First-principles data

crystal & symmetry & case & measured & functional & remark & result \\
\hline
monoclinic Cr3Te4 & - & - & - & DFT (r2SCAN) & doubtful: it includes the strain energy of another functional's geometry & enthalpy of formation -0.4 eV atom⁻¹ \\
ordered YSc0.5In0.5N2 & C2/m, monoclinic & - & - & LAK & doubtful: it includes the strain energy of another functional's geometry & enthalpy of formation -1.4 eV atom⁻¹ \\
Cu & - & - & volume = 11.81 Å³/atom (diffraction) & EAM (force field) & - & V/N 12 Å³ per atom \\
TaMoC2 & P-6m2, hexagonal & +2.25% shear strain between [0001] and [11-20] & - & PET-OMat-S (machine-learned potential) & - & strain energy E_s 2.904 meV atom⁻¹; shear stress component 3.657 GPa \\